Bi8Ca8LiK7Cl48 [P1, no. 1] by HSEsol => theoretical band gap 4.94 eV
L12 Al3Zr, face: (1 0 0), rich: Al by r²SCAN => surface energy of the lowest termination of (100) at the Al-rich limit 1.19 J/m², work function of the lowest termination of (100) at the Al-rich limit 4.57 eV
(20-1) monoclinic NbTe2 surface [C2/m, no. 12] by r²SCAN+D4 => work function 5.00 eV
LiYOSe [P4/nmm] by the study of doping limits (r²SCAN, against HSE06's band edges) => n-type doping limit below the conduction-band bottom 0.13 eV, p-type doping limit above the valence-band top 0.09 eV
Ti4C3N [R-3m], species: O2 by r²SCAN => energy given off on taking up O2 8.27 eV per molecule, mass that the first step takes up as O2 2.6 %
Y11NbF36 [P1] by r²SCAN (remark: the magnetic order is undecided) => largest atomic moment 1.07 μB, magnetisation 0.04 T, lead of parallel spins over the best other order 0.0 meV per magnetic atom
hexagonal SnPt by r²SCAN+rVV10 => volume 20.1 Å³/atom; vs expt.: volume 19.78 Å³/atom (diffraction)
(21-30) CdPtMg surface [P63/mmc, no. 194] by r²SCAN => work function 3.96 eV